Task: estimate the r2SCAN result for Ba₃Cu₆SiGe₂ [C2/c].
Answer: N(E) within ~0.4 eV of EF 0.403 states/eV per atom and relative energy vs. the C2/m ordering with 67% heteroatomic pairs -0.019 meV per atom

Q: What does PBEsol give for cubic cobalt monogermanide (-2.4% equibiaxial strain in (001))?
A: The energy relative to the unstrained structure is 14.16 meV per atom and the avg. in-plane stress (+ = tension) is -7.990 GPa.

Task: estimate the PBEsol result for Co₂PtCu₂ [R-3m].
Answer: V/N 12.0 Å^3/atom

Task: estimate the r2SCAN result for Ni12AlSb3 [P4/mmm].
Answer: bulk modulus B0 192 GPa

Q: What does PBEsol give for BaEu2Cu6Al3 [C2/m]?
A: The N(E) within ~0.4 eV of EF is 1.462 states/eV per atom, the spin polarization ratio near the Fermi energy is 65.76 % and the maximum site-projected spin moment is 6.753 μ_B.

Task: estimate the PBEsol result for HfV4C5 [R-3m].
Answer: N(E) within ~0.2 eV of EF 0.364 states/eV per atom

Task: estimate the MGGAC result for Li3TaO4 [I-43m].
Answer: median optical excitation energy 10.27 eV

Q: What does PBEsol give for UPtIn [P-62m] (+4.5% biaxial strain in the (10-10) plane, other dimensions held)?
A: The net magnetization is 0.78 μ_B/atom.
Experiment gives unstrained UPtIn (Fe2P type, P-62m) a saturation moment per atom of 0.0833 μB (polycrystal, 4.2 K, spontaneous moment).

Q: What does HSE06 give for Y₄SnPTe₂ [Imma] (C2/m site ordering, fraction of unlike pairs = 46%) (remark: doubtful: it includes the strain energy of another functional's geometry)?
A: The relative energy vs. the P2/m ordering with 46% heteroatomic pairs is 0.503 meV per atom.

Q: What does r²SCAN+D3(BJ) give for samarium disulfide [Pbcm] (remark: doubtful: it includes the strain energy of another functional's geometry)?
A: The energy difference ΔE with respect to the P21/c phase is 155.2 meV per atom.

Task: estimate the r²SCANh result for C8H6N2O2S4 [P-1].
Answer: calculated band gap 1.90 eV

Task: estimate the MACE-MPA-0 (machine-learned potential) result for NpCl3 [P63/m] (+1.5% uniaxial strain along [0001]).
Answer: V/N 26.0 Å^3/atom
Experimentally, unstrained NpCl3 (P63/m) has a volume of 25.36 Å³/atom (diffraction).

Task: estimate the r2SCAN result for LaYFe₂CGe₂ [Cm].
Answer: E_f -0.51 eV atom⁻¹

Task: estimate the HSE06+D3 result for C₅H₈S₃ [C2/c].
Answer: calculated min. direct gap 3.392 eV

Q: What does r2SCAN give for HfTi₃WC₅ [R3m]?
A: The N(E) within ~0.2 eV of EF is 0.216 states/eV per atom.

Task: estimate the PBEsol result for Ti₃Au₂In [P4/mmm] (at 16 gigapascals).
Answer: a 2.823 Å, cell parameter along the c axis 11.68 Å, density 11.64 g/cm³, nearest-neighbor distance averaged over all atoms 2.758 Å, shortest In–neighbor distance in the first coordination shell 2.823 Å and longest In–neighbour distance in the first coordination sphere 2.863 Å

Task: estimate the HSE06 result for Co₂NiSn [P4/mmm] (remark: doubtful: it includes the strain energy of another functional's geometry).
Answer: E_f -0.01 eV atom⁻¹

Task: estimate the PBEsol result for MgCoPtIn [P4/mmm].
Answer: N(E) within ~0.4 eV of EF 0.753 states/eV per atom

Task: estimate the r2SCAN result for NaLiZnO2 [P3m1].
Answer: mh* (harmonic average over directions) 1.131 mₑ

Task: estimate the r2SCAN result for Sr₂Fe₃O₅ [Cmmm] (ISPIN = 1).
Answer: V/N 12.8 Å^3/atom

Task: estimate the rev-vdW-DF2 result for antimony trihydride [Ama2] (remark: doubtful).
Answer: V/N 18.3 Å^3/atom

Q: What does HSE06 give for Pb₂LiCuS₂F₂ [P-4m2]?
A: The calculated min. direct gap is 1.962 eV and the mh* (harmonic average over directions) is 1.399 mₑ.

Q: What does HSE06 give for BaCo3Ni2 [P6/mmm] (remark: doubtful: the cell isn't fully relaxed)?
A: The E_f is 0.09 eV atom⁻¹.

Q: What does PBEsol give for HfTaNb [P3m1]?
A: The lowest zone-center optical phonon frequency (negative if imaginary) is 90.75 1/cm.